[HSE06] V2Cu [P21/m]: calculated band gap = 0.00 eV
[MS1] monoclinic Cd4Br3Cl5 [Pm]: calculated band gap = 3.65 eV
[HSE06] monoclinic Ti4Mo [C2/m]: calculated band gap = 0.00 eV
[PBE0] CuBSSe [I212121]: calculated band gap = 3.28 eV
[PBEsol] CaPdAg4 [F-43m], -0.5% biaxial strain in the (111) plane: calculated band gap = 0.00 eV
[r2SCANh] rhombohedral Al5P2AsSb2 [R3m]: calculated band gap = 1.08 eV
[r²SCAN] CaSnO3 [R-3]: calculated band gap = 3.79 eV; vs expt.: band gap 4.4 eV (powder, optical absorption)
[vdW-DF3-opt1] cubic InN [F-43m], (001)-plane biaxial strain: +2.4%: calculated band gap = 0.00 eV; vs expt.: unstrained InN (zincblende, F-43m): band gap 0.61 eV (direct)
[r2SCAN+D3(BJ)] cubic ZnCu3O4 [Pm-3m]: calculated band gap = 0.00 eV
[HSE06] trigonal TaWSe2Te2 [P3m1]: calculated band gap = 0.00 eV
[GFN1-xTB (tight binding)] B2NP [P3m1], +3% biaxial strain in the (10-10) plane: calculated band gap = 0.49 eV
[rev-vdW-DF2] tetragonal PtCoNi2Si2 [P4mm], using the PtPdNi2Si2 cell parameters: calculated band gap = 0.00 eV